{"compound": "CuCsI2", "space_group": "#122", "method": "DFT-r2SCAN", "energy of formation [eV/atom]": -1.0}
{"compound": "Ni2PrGe2", "space_group": "#139", "method": "DFT-PBE", "volume [Å³/atom]": 17, "expt.": "volume 16.77 Å³/atom (diffraction)"}
{"compound": "U2La2O9", "space_group": "#164", "method": "DFT-r2SCAN", "energy of formation [eV/atom]": -3.5}
{"compound": "B4O5S", "space_group": "#5", "method": "DFT-PBE", "volume [Å³/atom]": 33}
{"compound": "alpha-Rh2As", "method": "DFT-PBE", "density [g/cm³]": 9.88, "cohesive energy [eV/atom]": 5.26, "states at Fermi level [per eV per atom]": 0.37}
{"compound": "Be2NaRb3F8", "space_group": "#164", "method": "DFT-HSE06", "net moment [μB/atom]": 0.0}
{"compound": "OsRe2Ti", "space_group": "#216", "system": "non-spin-polarized", "method": "DFT-r2SCAN", "bulk modulus [GPa]": 313}
{"compound": "Sn2MgF6", "space_group": "#14", "method": "a learned potential, Reuss's bound at 300 K, on a structure that the potential relaxed and DFT didn't", "Reuss bulk modulus at 300 K by a learned potential [GPa]": 10.4}
{"compound": "Cr4AlGeC2", "space_group": "P-6m2", "method": "DFT-r2SCAN", "density [g/cm³]": 5.81, "states at Fermi level [per eV per atom]": 0.54}
{"compound": "YGd3SbAs3", "space_group": "#221", "method": "DFT-r2SCAN", "density [g/cm³]": 7.06, "energy above competing phases [meV/atom]": 52, "cohesive energy [eV/atom]": 5.03, "states at Fermi level [per eV per atom]": 0.07}
{"compound": "CuCs4O4", "space_group": "#137", "method": "DFT-r2SCAN", "density [g/cm³]": 5.08, "energy above competing phases [meV/atom]": 87, "cohesive energy [eV/atom]": 3.07}
{"compound": "La2GaGe2", "space_group": "Cmcm", "method": "DFT-r2SCAN", "density [g/cm³]": 6.56, "cohesive energy [eV/atom]": 4.54, "states at Fermi level [per eV per atom]": 0.42}
{"compound": "Cr2MgK4F11", "space_group": "#15", "method": "r2SCAN+U", "largest altermagnetic splitting [eV]": 0.40, "mean altermagnetic splitting [eV]": 0.145, "lead of the best altermagnetic order over the best other [meV per magnetic atom]": 0.9}
{"compound": "PdTlBr3", "space_group": "#63", "system": "transition: Néel", "method": "r2SCAN linear response, Monte Carlo", "Néel temperature by linear response [K]": 292}
{"compound": "NiAgCs2F6", "space_group": "#12", "method": "r2SCAN+U", "net moment [μB/atom]": 0.1}
{"compound": "BiCsSe2", "space_group": "#166", "method": "DFT-r2SCAN", "calculated band gap [eV]": 1.4}